First-principles data

Q: What does PET-MAD-S 1.6 (machine-learned potential) give for the (100) face of Hf3Zr2N5 (space group C2/m, monoclinic) (4.7 Å film)?
A: The surface energy γ is 2.63 J/m².

Q: What does PBEsol give for substitutional S on the Se site (S_Se) (next to 3 Nb) in NbMoSe4 (space group P-6m2, hexagonal) (1 in 16) (remark: doubtful)?
A: The average DOS within approximately ±0.4 eV of the Fermi level is 0.387 states/eV per atom.

Task: estimate the LAK result for Al3GaSb4 (space group P-43m).
Answer: calculated E_gap 0.83 eV

Task: estimate the PW91 result for the (11-20) face of AlBN2 (space group P3m1, trigonal) (5.7 Å film).
Answer: calculated E_gap 2.36 eV

Q: What does HSE06@PBE give for the (100) face of beta-Li2SO4 (8.1 Å film)?
A: The E_vac − E_VBM is 8.54 eV.

Q: What does PBE give for SiGeO4 (space group I4_1md, tetragonal) (remark: doubtful: it includes the strain energy of another functional's geometry)?
A: The formation energy from the elements is -1.97 eV/atom.

Q: What does PBE give for FeTeS (space group Pmn21)?
A: The calculated E_gap is 0.32 eV.

Task: estimate the HSE06@PBE result for the (010) surface of B4N3P (space group Cm) (5.4 Å film).
Answer: E_vac − E_VBM 6.41 eV

Q: What does PET-OMat-S+D3(BJ) (machine-learned potential) give for a freestanding sheet of SnPtS2Se2 (space group Pm, monoclinic) (1 layer)?
A: The formation energy from the elements is -0.33 eV/atom.

Task: estimate the LDA result for PbSn4Se5 (space group I4/mmm, tetragonal) (remark: doubtful: it includes the strain energy of another functional's geometry).
Answer: formation energy from the elements -0.38 eV/atom

Q: What does PBEsol give for a neutral Al vacancy (V_Al) (site 1 of 2) in thiogallate-type CdAl2Se4 (35-atom cell)?
A: The net spin magnetisation per cell is 1 Bohr magnetons and the highest spin moment of any atom is 0.195 Bohr magnetons.

Q: What does PBE give for MgTe (space group F-43m, cubic)?
A: The average high-frequency dielectric constant is 5.495.

Task: estimate the GLLB-SC result for the (11-20) surface of wurtzite GaP (space group P63mc) (5.8 Å film).
Answer: calculated minimum vertical band gap 2.644 eV
As measured, GaP (P63mc) has a band gap of 2.19 eV (nanostructure, film, 10 K, photoluminescence excitation).

Q: What does PET-OMat-S (machine-learned potential) give for the (110) surface of pyrite-type ZnSe2 (space group Pa-3) (6.7 Å film)?
A: The surface energy γ is 0.32 J/m².

Task: estimate the LDA result for Fe2P-type Pd2Ge.
Answer: a-axis lattice constant 6.621 Å, length of lattice vector c 3.409 Å, theoretical density 10.99 g cm⁻³, mean nearest-neighbour distance 2.496 Å and shortest interatomic contact 2.445 Å
When Pd2Ge (P-62m) is measured, a = 6.712, c = 3.408 Å (Fe2P type) and the density is 10.69 g/cm³ (Fe2P type, X-ray density).

Task: estimate the PBE result for Co2NiPtSi8 (space group I4/mmm) (remark: doubtful: it includes the strain energy of another functional's geometry).
Answer: formation energy from the elements -0.43 eV/atom

Task: estimate the PBE result for PdNi3Si4 (space group Pm, monoclinic).
Answer: average DOS within approximately ±0.4 eV of the Fermi level 0.282 states/eV per atom

Task: estimate the PBEsol result for the (11-20) face of Sn5SSe4 (space group R-3m, rhombohedral) (8.4 Å film).
Answer: mean nearest-neighbour distance 2.726 Å, slab thickness d between the centres of the outermost atoms 6.359 Å and shortest interatomic contact 2.635 Å

Task: estimate the PBEsol result for substitutional Nb on the Ta site (Nb_Ta) (site 3 of 3) in Hf2ZrTa3N6 (space group P3m1, trigonal) (8.33% Nb).
Answer: average DOS within approximately ±0.4 eV of the Fermi level 0.298 states/eV per atom

Q: What does EAM (force field) give for Ti2CuAl (space group Pmmm) (remark: doubtful: it relaxed to a cell whose proportions differ from the given one's by over 8%)?
A: The V/N is 16.1 Å³ per atom.

Q: What does PBE give for substitutional Ba on the Pb site (Ba_Pb) in CaPbTi2O6 (space group P4mm, tetragonal) (1 in 4)?
A: The a-axis lattice constant is 3.817 Å, the length of lattice vector c is 9.197 Å, the average of the 8 shortest interatomic distances from the doping site is 2.776 Å and the change in average atomic volume is 0.267 %.

Q: What does r2SCAN give for the (100) surface of YAlSi (space group Cmcm) (8.0 Å film) (remark: doubtful: it includes the strain energy of another functional's geometry)?
A: The surface energy γ is 1.34 J/m².

Q: What does PBE give for In3Sn2 (space group C2/m)?
A: The V/N is 27.7 Å³ per atom.

Q: What does r2SCAN give for a neutral As vacancy (V_As) in LiBeAs (space group P4/nmm, tetragonal) (48-atom cell) (remark: doubtful)?
A: The net spin magnetisation per cell is 0.921 Bohr magnetons.

Task: estimate the RPBE result for HgMgZnSe3 (space group P1, triclinic).
Answer: mixing enthalpy with respect to Imm2 HgZn2Se3 and Imm2 HgMg2Se3 1.708 meV/atom

Q: What does SCAN give for a neutral Ni vacancy in PdNi (space group P-6m2) (36-atom cell)?
A: The average DOS within approximately ±0.4 eV of the Fermi level is 0.800 states/eV per atom, the spin polarization near EF is -60.23 %, the net spin magnetisation per cell is 21.69 Bohr magnetons and the highest spin moment of any atom is 1.172 Bohr magnetons.

Task: estimate the revTPSS result for ScAl2InN4 (space group Cm, monoclinic).
Answer: effective mass of electrons 0.54 m_0

Task: estimate the PBE+D3(BJ) result for In2SeS (space group R3m) (remark: without LO-TO splitting).
Answer: highest Γ-point phonon frequency 264 1/cm

Task: estimate the SevenNet-0 (machine-learned potential) result for a neutral Cu vacancy (V_Cu) in MoSi2-type Hf2Cu (27-atom cell, Cu-rich).
Answer: formation enthalpy 1.19 eV

Q: What does PBE give for Cd substituting for Al in InGaAlN3 (space group P3m1) (1 in 4) (remark: doubtful: the moment doesn't fit the electron count, so bands are partly filled on this k-mesh)?
A: The net spin magnetisation per cell is 0.614 Bohr magnetons and the highest spin moment of any atom is 0.087 Bohr magnetons.

Task: estimate the PBEsol result for the (001) surface of anatase HfO2 (space group I41/amd) (13.1 Å film).
Answer: surface energy γ 1.37 J/m²

Q: What does r2SCAN give for substitutional As on the Pb site (As_Pb) in Sn2PbSi (space group P2_1/m, monoclinic) (1 in 8)?
A: The average DOS within approximately ±0.4 eV of the Fermi level is 0.139 states/eV per atom.